Pd5As (C2/m)
functional: DFT (r2SCAN)
volume: 15.1 Å³ per atom
measured: Pd5As (C2): volume 14.81 Å³/atom (diffraction)

C3H6N8 (P-1), under 2 GPa
functional: rVV10
remark: doubtful: the cell isn't fully relaxed
volume: 7.9 Å³ per atom
measured: C3H6N8 (P-1) at ambient pressure: volume 8.57 Å³/atom (150 K, diffraction)